Computed values

Task: estimate the DFT (PBE) result for HfGeSi2O8 (space group I-4m2).
Answer: lattice parameter along the a axis 6.445 Å, cell parameter along the c axis 6.032 Å, crystallographic density Dx 5.769 g/cc, ⟨dNN⟩ 1.710 Å, d_min(O–first shell) 1.629 Å and maximum first-shell bond length around oxygen 1.656 Å

Q: What does PBE+U give for CrCoLiF6 (space group P-31c)?
A: The lattice parameter along the a axis is 5.069 Å and the cell parameter along the c axis is 9.001 Å.

Q: What does PBE+U give for CrHgRbF6 (space group Imma)?
A: The lattice parameter along the a axis is 7.597 Å, the b-axis length is 7.603 Å and the cell parameter along the c axis is 10.56 Å.

Experiment gives Hf2Li6O7 (C2/c) a = 10.416, b = 5.968, c = 10.159 Å (powder X-ray diffraction, on the paper's own axes).
Task: estimate the DFT (PBE) result for Hf2Li6O7 (space group C2/c).
Answer: lattice parameter along the a axis 10.43 Å, b-axis length 5.980 Å, cell parameter along the c axis 10.18 Å, crystallographic density Dx 5.431 g/cc, ⟨dNN⟩ 2.007 Å and lattice angle β of the conventional cell 100.4 degrees

Q: What does DFT (PBE) give for PtNi3Si4 (space group R3)?
A: The lattice parameter along the a axis is 6.561 Å, the cell parameter along the c axis is 8.001 Å, the crystallographic density Dx is 8.075 g/cc and the ⟨dNN⟩ is 2.385 Å.

Task: estimate the DFT (PBE) result for Mn11Nd3B4 (space group P6/mmm).
Answer: lattice parameter along the a axis 5.296 Å and cell parameter along the c axis 10.03 Å

Q: What does PBE+U give for Ru2VSr3O9 (space group P6_3/mmc)?
A: The lattice parameter along the a axis is 5.592 Å and the cell parameter along the c axis is 13.83 Å.

Q: What does DFT (PBEsol) give for Ge4TeSe3 (space group R3m) (at 2 GPa)?
A: The lattice parameter along the a axis is 7.893 Å, the cell parameter along the c axis is 9.836 Å, the crystallographic density Dx is 6.149 g/cc, the ⟨dNN⟩ is 2.676 Å, the d_min(Ge–first shell) is 2.662 Å and the maximum first-shell bond length around germanium is 2.960 Å.

When BN (hexagonal (h-BN), P63/mmc) at ambient pressure is measured, a = 2.5, c = 6.6 Å. When BN (hexagonal, P63/mmc) at ambient pressure is measured, the density is 2.2 g/cm³.
Task: estimate the r²SCAN+rVV10 result for h-boron nitride (at 3 GPa).
Answer: lattice parameter along the a axis 2.495 Å, cell parameter along the c axis 6.189 Å, crystallographic density Dx 2.471 g/cc and ⟨dNN⟩ 1.440 Å

Q: What does DFT (r2SCAN) give for Au3Pb (space group Fm-3m)?
A: The lattice parameter along the a axis is 6.888 Å, the crystallographic density Dx is 16.22 g/cc and the ⟨dNN⟩ is 2.983 Å.

In experiments on HfMo2O8 (C2/c), a = 11.414, b = 7.91, c = 7.439 Å (powder X-ray diffraction, on the paper's own axes).
Task: estimate the DFT (PBEsol) result for β-hafnium molybdate (-2% isotropic strain within the (001) plane).
Answer: lattice parameter along the a axis 11.25 Å, b-axis length 7.615 Å, cell parameter along the c axis 7.400 Å, crystallographic density Dx 6.077 g/cc, ⟨dNN⟩ 1.824 Å and d_min(O–first shell) 1.694 Å

Task: estimate the DFT (r2SCAN) result for Y2PTe2S (space group P-3m1).
Answer: lattice parameter along the a axis 3.949 Å, cell parameter along the c axis 10.97 Å, crystallographic density Dx 5.559 g/cc, ⟨dNN⟩ 2.816 Å, d_min(P–first shell) 2.908 Å and maximum first-shell bond length around phosphorus 2.908 Å